revPBE+D3 gives Ce3Pd3Bi4 [I-43d] a lattice constant a of 9.859 Å. Experimentally, it has a = 10.052 Å (X-ray diffraction).
r2SCAN+rVV10 predicts that B2 CsCl (remark: without LO-TO splitting) has a highest zone-center phonon frequency of 107 cm⁻¹. In the lab, CsCl (Pm-3m) shows a highest zone-centre phonon of 101 cm⁻¹ (film, far-infrared transmission).